* Ca2In2S5 (calcium indium sulfide), 2D sheet, bilayer, 180° twist, S on top of S: HSE06+D3 calculated electronic band gap 1.86 eV
* ordered Zr0.5Ti0.5MnCo [Imm2, no. 44], (1,1) superlattice: r2SCAN meta-GGA (remark: doubtful: it relaxed to a cell whose proportions differ from the given one's by over 8%) VRH Poisson's ratio 0.236, longitudinal wave speed c_L in a polycrystal 5.818 km/s, aggregate shear-wave velocity V_S 3.420 km/s, θ_D from the mean sound velocity 464.0 K
* tetragonal BaTiO3 [P4mm]: MS2 (remark: doubtful) atomic volume 12.7 Å³ per atom [observed: volume = 12.86 Å³/atom (diffraction)]
* Pd4Ag2ZnHg [P4/mmm], 1 + 1 superlattice: MACE-MPA-0 (machine-learned potential) atomic volume 16.6 Å³ per atom
* inverse perovskite OSnSr3: N12 enthalpy of formation -1.40 eV/atom
* intermetallic Cr3Sn [P6_3/mmc, no. 194]: optB86b-vdW enthalpy of formation 0.24 eV/atom
* CaSSeY [P4mm, no. 99], (2,2) superlattice: r2SCAN+SOC DOS near E_F (about ±0.4 eV) 0.288 states/eV per atom
* intermetallic FeReAu2Ga4 [Pmm2, no. 25], (1,1) superlattice: DFT (PBEsol) DOS near E_F (about ±0.4 eV) 0.580 states/eV per atom, spin polarization P close to the Fermi level -29.55 %, maximum local spin moment 1.813 μB
* CoSSe [Pmn2_1, no. 31]: r2SCAN meta-GGA a-axis length 3.565 angstrom, b-axis lattice constant 4.690 angstrom, unit cell dimension c 5.687 angstrom, density ρ 5.936 g/cm³, mean nearest-neighbour (NN) spacing 2.305 angstrom, average bond length from Se to its 4 closest atoms 2.384 angstrom
* intermetallic MgZrCo4 [F-43m, no. 216]: HSE06 hybrid DFT DOS near E_F (about ±0.4 eV) 0.416 states/eV per atom, spin polarization P close to the Fermi level -12.87 %, maximum local spin moment 1.858 μB
* ReMoB2 (rhenium molybdenum boride) [I-4m2, no. 119], (1,1) superlattice: MACE-MPA-0 (machine-learned potential) enthalpy of formation -0.34 eV/atom
* intermetallic TiCo [Pm-3m, no. 221]: DFT (PBEsol) atomic volume 12.7 Å³ per atom
* Cd3Zn3SeSTe4 [P1], 2 + 2 superlattice: PET-MAD-S 1.6 (machine-learned potential) enthalpy of formation -0.64 eV/atom
* Mn2FeGe (manganese iron germanide) [F-43m, no. 216]: r2SCAN meta-GGA (remark: doubtful: the run may have ended in a false, metastable or unconverged electronic or spin state) DOS near E_F (about ±0.4 eV) 0.732 states/eV per atom, maximum local spin moment 3.375 μB
* intermetallic MnCo2 [Fd-3m, no. 227]: PBEsol+DMFT max. long-lived d moment (PM state) 3.710 μB, largest instantaneous d-shell magnetic moment 3.839 μB
* TaNb3Co2Ni2 [I4mm], 1 + 1 superlattice: r2SCAN meta-GGA density ρ 10.15 g/cm³, mean nearest-neighbour (NN) spacing 2.549 angstrom, a-axis length 4.441 angstrom, unit cell dimension c 11.53 angstrom, average bond length from Ni to its 9 closest atoms 2.592 angstrom, average bond length from Co to its 9 closest atoms 2.589 angstrom
* intermetallic MgPt2In [P4/mmm, no. 123]: WC (remark: doubtful: it includes the strain energy of another functional's geometry) enthalpy of formation -0.68 eV/atom
* ScHf2As (scandium hafnium arsenide) [Cmcm, no. 63]: DFT (PBEsol) atomic volume 19.9 Å³ per atom
* ε-OTi: r2SCAN meta-GGA DOS near E_F (about ±0.4 eV) 0.194 states/eV per atom
* Hg4SrAs2 (mercury strontium arsenide) [R-3m, no. 166]: DFT-LDA DOS near E_F (about ±0.4 eV) 0.351 states/eV per atom
* intermetallic Fe2CoGa4 [I4/mmm, no. 139]: PET-OMat-S (machine-learned potential) enthalpy of formation -0.13 eV/atom
* C2Ge2PbSn [Pmm2, no. 25], (2,2) superlattice: r2SCAN meta-GGA (remark: doubtful: the cells may differ in a second way, such as a distortion that only some of them made, so their differences needn't come from the stated change) DOS near E_F (about ±0.4 eV) 0.281 states/eV per atom
* ordered CaMg2Se1.5S1.5 [P2/c, no. 13], (2,2) superlattice: PET-OMat-S+D3(BJ) (machine-learned potential) enthalpy of formation -1.68 eV/atom
* intermetallic V2Ni3Pd3 [Pmmm, no. 47], (1,1) superlattice: DFT (PBEsol) enthalpy of formation -0.23 eV/atom
* Ba2CuAgSb2 (barium copper silver antimonide) [P-6m2, no. 187], (1,1) superlattice: DFT (PBEsol) bulk modulus B 48 GPa
* SrPd2GaSi (strontium palladium gallium silicide) [P4/nmm, no. 129]: DFT (PBEsol) enthalpy of formation -0.77 eV/atom
* ordered Cs0.5Rb0.5CuS0.5Se0.5 [Amm2, no. 38], (1,1) superlattice: AK13 calculated electronic band gap 2.44 eV
* intermetallic Ni3Sn [P6_3/mmc, no. 194]: DFT-LDA R(589 nm) 60.02 %, real refractive index (589 nm) 2.263, 589 nm extinction coefficient 3.463, real refractive index (193 nm) 1.700, 193 nm extinction coefficient 2.006
* BaSrC4 [C2/m], 2 + 2 superlattice: HSE06 hybrid DFT enthalpy of formation -0.03 eV/atom
* FNdS [P4/nmm, no. 129]: DFT (PBEsol) total magnetic moment per atom 1.00 μB per atom
* Al3AsGa3N3P2 [Pm, no. 6], (1,1) superlattice: DFT (PBEsol) DOS near E_F (about ±0.4 eV) 0.047 states/eV per atom
* 6R-TaS2 [R3m]: rVV10 DOS near E_F (about ±0.4 eV) 0.542 states/eV per atom